First-principles data

ordered Ge0.2Si0.8 (Cm, no. 8), +0.5% biaxial strain in the (100) plane | PET-OMat-S (machine-learned potential) | cell volume per atom 21 Å3/atom
hafnium titanium tantalum nitride (HfTi2Ta3N6) (Pmm2, no. 25) | DFT (PBE) | cell volume per atom 11 Å3/atom
lanthanum scandium bismuth oxide (La2ScBiO6) (P4/mmm, no. 123), at 3 GPa | PET-OMat-S (machine-learned potential) | cell volume per atom 15 Å3/atom
ScRuGe2 (Fm-3m) | SevenNet-0 (machine-learned potential) | cell volume per atom 16 Å3/atom
1T-PtS2 (P-3m1), -3.6% biaxial strain in the (0001) plane | GFN1-xTB (tight binding) | cell volume per atom 16 Å3/atom [lab value: unstrained PtS2 (P-3m1): volume = 18.26 Å³/atom (diffraction)]
sodium lanthanum vanadium oxide (NaLa4VO8) (Cmmm, no. 65) | PBE+U | cell volume per atom 14 Å3/atom
Zn7S4Se3 (R3m), R3m order with 29% unlike pairs | SevenNet-0+D3(BJ) (machine-learned potential) | cell volume per atom 21 Å3/atom
scandium aluminum carbide (ScAl3C3) (P63/mmc, no. 194) | CHGNet 0.3.0 (machine-learned potential) | cell volume per atom 12 Å3/atom [lab value: volume = 11.68 Å³/atom (diffraction)]
Pt4Si3Ge (Pm), +3% biaxial strain in the (001) plane | DFT (PBE) | cell volume per atom 16 Å3/atom
zinc sulphide (ZnS) (P63mc, no. 186) | DFT (PBEsol) | cell volume per atom 19 Å3/atom [lab value: volume = 19.78 Å³/atom (16-layer polytype, diffraction)]
Hf2ZrSSe5 (P3m1), -1.6% biaxial strain in the (0001) plane | vdW-DF-C09 | cell volume per atom 24 Å3/atom
lithium germanide (Li9Ge4) (P63/mmc, no. 194) | DFT (PBE) | cell volume per atom 16 Å3/atom [lab value: Li9Ge4 (Cmcm): volume = 16.61 Å³/atom (diffraction)]
Ir2Cu (Fm-3m), at 20 GPa | PW91 | cell volume per atom 14 Å3/atom
AuBiSe2 (P3m1), at 2 GPa | DFT (PBE) | cell volume per atom 29 Å3/atom
barium tin titanium oxide (Ba3SnTi2O9) (P4/mmm, no. 123) | DFT (r2SCAN) | cell volume per atom 13 Å3/atom
intermetallic Ni5CuAl6 (Cmmm, no. 65) | MACE-MPA-0 (machine-learned potential) | cell volume per atom 12 Å3/atom
ordered SnS0.5Se0.5 (R-3m, no. 166) | PET-MAD-S 1.6 (machine-learned potential) | cell volume per atom 26 Å3/atom
Al4C2Sn (R3m, no. 160) | PET-MAD-S 1.6 (machine-learned potential) | cell volume per atom 15 Å3/atom
calcium zirconium oxide (Ca6ZrO8) (Fm-3m, no. 225) | SevenNet-0 (machine-learned potential) | cell volume per atom 15 Å3/atom
InAlO3 (Cc), -1.5% uniaxial strain along [010] | PET-MAD-S 1.6+D3(BJ) (machine-learned potential) | cell volume per atom 15 Å3/atom
ordered InSb0.5As0.5 (P1, no. 1) | DFT (PBEsol) | cell volume per atom 31 Å3/atom
PbSi2CGe2 (P3m1, no. 156) | DFT (PBE) | cell volume per atom 21 Å3/atom
RhMn (Pm-3m) | SCAN | cell volume per atom 14 Å3/atom [lab value: volume = 14.20 Å³/atom (diffraction)]
GeSnO3 (Amm2, no. 38) | PBE+U | cell volume per atom 14 Å3/atom
B6N5P (P-6m2, no. 187) | PBE+D3(BJ) | cell volume per atom 10 Å3/atom
intermetallic Mg2CeLa (Fm-3m, no. 225), -1% biaxial strain in the (001) plane | PET-OMat-S (machine-learned potential) | cell volume per atom 30 Å3/atom
W4S5Te3 (P3m1), +1% uniaxial strain along [1-100] | vdW-DF-cx | cell volume per atom 20 Å3/atom
PdNi7Ge4Si4 (Pm, no. 6), +0.75% biaxial strain in the (001) plane | MACE-MPA-0 (machine-learned potential) | cell volume per atom 13 Å3/atom
HfSi7C8 (P3m1, no. 156) | GFN1-xTB (tight binding) | cell volume per atom 12 Å3/atom
CdZn4S4Se (R3m, no. 160), +0.75% biaxial strain in the (0001) plane | Stillinger-Weber (force field) | cell volume per atom 22 Å3/atom
TaTi3Si4 (Pmmm) | DFT (PBE) | cell volume per atom 15 Å3/atom
Ba3SeTe2 (P3m1, no. 156), P3m1 order with 31% unlike pairs | DFT (PBEsol) | cell volume per atom 40 Å3/atom